First-principles data

PBE run on wurtzite mercury(II) telluride, +2.4% equibiaxial strain in (11-20) finished: cell volume per atom = 38 Å³/atom; vs observed: unstrained HgTe (F-43m): volume = 33.70 Å³/atom (diffraction)
PBEsol run on silicon(IV) oxide (SiO2) (space group No. 33), [001] axis strained uniaxially by -0.8% finished: cell volume per atom = 15 Å³/atom; vs observed: unstrained SiO2 (P3221): volume = 12.54 Å³/atom (diffraction)
r2SCAN run on LiIrGa2 (space group No. 225) finished: cell volume per atom = 14 Å³/atom; vs observed: volume = 13.53 Å³/atom (diffraction)
PBEsol run on Fe2CoPtNi4 (space group No. 25), [010] axis strained uniaxially by +3% finished: cell volume per atom = 11 Å³/atom
PBEsol run on Ti2PdNiSi4 (space group No. 6), [001] axis strained uniaxially by +2.4% finished: cell volume per atom = 14 Å³/atom
LDA run on ordered MoS0.5Se1.5 (space group No. 156), +2% equibiaxial strain in (0001) finished: cell volume per atom = 19 Å³/atom
r2SCAN run on Nb4MoN5 (space group No. 166), under 10 GPa finished: cell volume per atom = 10 Å³/atom
r2SCAN run on ScPb2TaO6 (space group No. 38), +1% equibiaxial strain in (001) finished: cell volume per atom = 14 Å³/atom
MACE-MPA-0 (machine-learned potential) run on ScBN2 (space group No. 156) finished: cell volume per atom = 10 Å³/atom
PET-OMat-S (machine-learned potential) run on SrBiFeMnO6 (space group No. 146), [0001] axis strained uniaxially by -4.5% finished: cell volume per atom = 12 Å³/atom
PBE run on Li2MgSb (space group P63/mmc) finished: cell volume per atom = 22 Å³/atom
MACE-MPA-0 (machine-learned potential) run on In2AlP2Sb (space group No. 44) finished: cell volume per atom = 27 Å³/atom
MACE-MPA-0 (machine-learned potential) run on h-ZrRuP (space group P-62m) finished: cell volume per atom = 15 Å³/atom
MACE-MPA-0 (machine-learned potential) run on ZnPbSe2 (space group No. 99) finished: cell volume per atom = 29 Å³/atom
MACE-MPA-0 (machine-learned potential) run on elemental sulfur (S) (space group No. 51) (remark: doubtful: it relaxed to a cell whose proportions differ from the given one's by over 8%) finished: cell volume per atom = 23 Å³/atom; vs observed: S (Fddd): volume = 26.15 Å³/atom (293 K, diffraction)
rigid-ion Morse (force field) run on ordered Mg0.25Zn0.75O (space group No. 8), under 5 GPa finished: cell volume per atom = 11 Å³/atom
SevenNet-l3i5+D3(BJ) (machine-learned potential) run on cubic SrTiO3 (space group Pm-3m), -1% biaxial strain in the (001) plane finished: cell volume per atom = 12 Å³/atom; vs observed: unstrained SrTiO3 (Pm-3m): volume = 11.91 Å³/atom (diffraction)
GFN1-xTB (tight binding) run on NbWS2Se2 (space group No. 187), +2% equibiaxial strain in (0001) finished: cell volume per atom = 18 Å³/atom
RPBE run on barium aluminum tantalate (Ba2AlTaO6) (space group No. 225), relaxed from R-3 finished: cell volume per atom = 13 Å³/atom
SevenNet-l3i5 (machine-learned potential) run on Si3GeSn2 (space group I-4m2) finished: cell volume per atom = 26 Å³/atom
EAM (force field) run on Fe3Co2 (space group Fmmm) finished: cell volume per atom = 11 Å³/atom
PET-MAD-S 1.6 (machine-learned potential) run on SnGe4Si7 (space group No. 8), [010] axis strained uniaxially by +1.5% finished: cell volume per atom = 22 Å³/atom
LDA run on ZnBi (space group No. 61) finished: cell volume per atom = 26 Å³/atom; vs observed: ZnBi (P63mc): volume = 33.44 Å³/atom (diffraction)
revPBE run on cubic perovskite calcium hafnium oxide (space group No. 221) finished: cell volume per atom = 14 Å³/atom
PET-OMat-S (machine-learned potential) run on Ti3SnO8 (space group No. 12), +2.4% equibiaxial strain in (001) finished: cell volume per atom = 11 Å³/atom
MACE-MPA-0 (machine-learned potential) run on InScZnO4 (space group No. 160), under 4 GPa finished: cell volume per atom = 13 Å³/atom
PBE run on wurtzite indium monoantimonide (space group No. 186) finished: cell volume per atom = 37 Å³/atom; vs observed: InSb (F-43m): volume = 33.85 Å³/atom (diffraction)
PBEsol run on Ti3TaSi4 (space group No. 47) finished: cell volume per atom = 14 Å³/atom
PBEsol run on Ag2CeYSe4 (space group C2/m) finished: cell volume per atom = 23 Å³/atom
PBEsol run on Pd5InAs (space group No. 123), +1.5% equibiaxial strain in (001) finished: cell volume per atom = 16 Å³/atom
r2SCAN run on rock-salt rubidium bromide finished: cell volume per atom = 42 Å³/atom; vs observed: volume = 40.65 Å³/atom (diffraction)
MACE-MPA-0 (machine-learned potential) run on PbCd4SeTe4 (space group No. 160) finished: cell volume per atom = 38 Å³/atom